Ba2CoZnO2S2 [No. 156] by PBEsol → volume 20.2 Å³/atom
mercury tungstate (HgWO4) [No. 88] by PET-OMAD-S (machine-learned potential) → volume 12.9 Å³/atom; vs measured: HgWO4 (C2/c): volume 13.47 Å³/atom (295 K, diffraction)
Ta-Ti-W-Co compound TaTiW2Co8 [No. 156] by PBEsol → volume 11.8 Å³/atom
GeSi5 [No. 164], under uniaxial strain of +1% in the [0001] direction by GFN1-xTB (tight binding) → volume 22.4 Å³/atom
cerium ruthenium aluminum carbide Ce2Ru2Al2C [No. 12], under uniaxial strain of -1.5% in the [100] direction by SevenNet-0 (machine-learned potential) → volume 18.7 Å³/atom
Zr-Ru-In compound Zr5Ru4In [No. 123] by r2SCAN → volume 18.3 Å³/atom
Ru-Ni-Cu compound RuNi2Cu2 [No. 44] by MACE-MPA-0 (machine-learned potential) → volume 12.0 Å³/atom
C24H12Cl4N4O2S8 [No. 2], pressurized to 6 GPa by rVV10 → volume 10.6 Å³/atom; vs measured: C24H12Cl4N4O2S8 (P-1) at ambient pressure: volume 13.26 Å³/atom (293 K, diffraction)